First-principles data

| crystal | symmetry | case | functional | V/N [Å3/atom] | observed |
|---|---|---|---|---|---|
| Pd3Pt2Ni3 | R3m | at 8 GPa | MACE-MPA-0 (machine-learned potential) | 13.5 | - |
| W3Ta7 | C2/m, #12 | - | r2SCAN meta-GGA | 17.3 | - |
| FePt6Ni | P4/mmm, #123 | -1% biaxial strain parallel to (001) | DFT (PBEsol) | 14.0 | - |
| TiNbRu2Co2 | Imm2, #44 | +2.25% biaxial strain parallel to (010) | HSE12s | 13.7 | - |
| Hf2W2N3 | Imm2, #44 | -1% biaxial strain parallel to (010) | DFT (PBEsol) | 11.6 | - |
| RbCrSnSe4 | P1 | P1 order with 56% unlike pairs | r2SCAN meta-GGA | 29.6 | - |
| AgRu | R-3m, #166 | - | MS2 | 14.9 | - |
| Hf4MnRh3 | P4/mmm, #123 | uniaxial [110] strain of +1.6% | HSE06 hybrid DFT | 16.9 | - |
| Sc2PdSi2 | C2/m, #12 | - | r2SCAN meta-GGA | 17.3 | - |
| PbSnS2 | Amm2 | +1% biaxial strain in the (001) plane | rVV10 | 26.2 | - |
| Rh2AgGe | P4/mmm, #123 | ordered P4/mmm structure with 33% unlike-atom pairs | r2SCAN meta-GGA | 14.7 | - |
| In4GaAlAs6 | Cm, #8 | +0.8% biaxial strain parallel to (001) | DFT (PBEsol) | 26.6 | - |
| Au9Li | Pmmm, #47 | - | r2SCAN meta-GGA | 17.2 | - |
| ScPdNiGa | F-43m, #216 | - | DFT-LDA | 14.0 | - |
| AsI2 | P-1, #2 | - | PBEsol+D3(BJ) | 32.2 | - |
| HfZr3O8 | I-42m | +1.5% biaxial strain in the (100) plane | DFT (PBEsol) | 11.3 | - |
| zinc-blende CoN | - | -2% biaxial strain parallel to (110) | DFT (PBEsol) | 9.2 | - |
| RuAgF6 | P-31c, #163 | under an applied pressure of 5 GPa | SevenNet-0 (machine-learned potential) | 13.0 | - |
| 2H-CuAlO2 | P63/mmc, #194 | - | PET-MAD-S 1.6 (machine-learned potential) | 9.9 | volume 9.99 Å³/atom (diffraction) |
| La5Ga2Sn | I4/mcm, #140 | - | r2SCAN meta-GGA | 31.1 | - |
| Co4PtNi | Pmm2, #25 | - | r2SCAN meta-GGA | 11.6 | - |
| MnHg3Se4 | P-43m | - | DFT-LDA | 26.6 | - |
| MgHg5S3Te3 | P3m1 | - | DFT (PBEsol) | 29.6 | - |
| CdSnP2 chalcopyrite | - | +1% biaxial strain parallel to (100) | HSE06 hybrid DFT | 25.7 | - |
| MnIr3Al2 | P-3m1 | - | DFT (PBEsol) | 13.4 | - |
| ZrTiIr | Imma, #74 | -0.5% biaxial strain parallel to (001) | r2SCAN meta-GGA | 17.4 | - |
| Zr2C | P-3m1, #164 | - | PET-OMat-S (machine-learned potential) | 17.4 | - |
| PbCdSn2Se4 | I4/mmm, #139 | - | AM05 | 26.6 | - |
| Ag8Sn3 | C2/m | - | DFT (PBEsol) | 18.5 | - |
| In5P3Sb2 | Imm2 | +1.5% biaxial strain in the (001) plane | PET-MAD-S 1.6 (machine-learned potential) | 29.4 | - |
| ordered Ge6.5Si0.5C | Cm, #8 | uniaxial [001] strain of -1% | DFT (PBEsol) | 19.3 | - |
| ScRuZn5 | P4/mmm, #123 | +2.4% biaxial strain parallel to (001) | DFT (PBEsol) | 16.5 | - |